[LDA] PdCo3Fe4 (Im-3m, no. 229): magnetization M = 2.0 μB per atom
[PBE] Sn2Cu3Ni3 (Amm2, no. 38), under biaxial strain of +1.2% in the (100) plane: theoretical E_gap = 0.0 eV
[PBE+D2] CaI2, 2D slab: electron affinity (EA) = 2.8 eV
[PBEsol] ordered In0.4Ga0.6P0.2As0.8 (R3m, no. 160), under 2 GPa pressure: unit cell dimension a = 4.055 Å, lattice parameter c = 49.78 Å, ρ = 5.408 g/cm³, average nearest-neighbor distance = 2.435 Å, minimum first-shell distance around Ga = 2.333 Å, distance from Ga to its farthest first-shell neighbor = 2.465 Å
[MS2] Mg2CaSb2 (P-3m1, no. 164): theoretical smallest valence-to-conduction band gap at the same k-point = 1.745 eV
[AM05] HfSi (Cmmm, no. 65): E_form = -0.6 eV/atom [measured: HfSi (Pnma): formation enthalpy = -34 kcal/mol (298 K, listed as formation energy)]
[r2SCAN] ordered Si0.5Ge0.5 (Cm, no. 8), under biaxial strain of -1.6% in the (010) plane: energy relative to the unstrained structure = 7.045 meV per atom, mean in-plane stress (negative in compression) = -3.326 GPa
[PET-OMat-S (machine-learned potential)] L12 PdAu3 (Pm-3m): longitudinal sound velocity v_l (polycrystalline) = 3.215 km s⁻¹, transverse acoustic velocity v_T in polycrystalline form = 1.168 km s⁻¹, θ_D from elastic constants = 153.0 K
[SCAN] MoTiHf2Si4 (Pmmm, no. 47), under 6 GPa pressure (remark: doubtful): average DOS within approximately ±0.2 eV of the Fermi level = 0.491 states/eV per atom
[PBE+D3(BJ)] demicheleite-(Br) (BiSBr) (Pnma), -2% biaxial strain in the (010) plane: electron band mass = 0.38 mₑ
[PBEsol] Ga2NAs (Pmn21): E_form = -0.3 eV/atom
[GW (G₀W₀@PBEsol)] antifluorite Li2Se: theoretical smallest valence-to-conduction band gap at the same k-point = 4.935 eV
[PET-MAD-S 1.6+D3(BJ) (machine-learned potential)] paraelectric NbLiO3, under 10 GPa pressure: atomic volume = 10 Å³/atom [measured: NbLiO3 (R-3c) at ambient pressure: volume = 10.29 Å³/atom (diffraction)]
[HSE06@PBE] ordered Hf0.5Zr0.5O2 (P-4m2, no. 115), under 16 GPa pressure: theoretical E_gap = 6.2 eV
[optB86b-vdW] Ni3CoTi4Si4 (Pm, no. 6): average DOS within approximately ±0.4 eV of the Fermi level = 0.674 states/eV per atom
[PBE] Fe4CdB4Pb (Cmmm, no. 65): unit cell dimension a = 2.961 Å, unit-cell parameter b = 13.12 Å, lattice parameter c = 5.758 Å, ρ = 8.702 g/cm³, average nearest-neighbor distance = 2.108 Å, minimum first-shell distance around B = 1.737 Å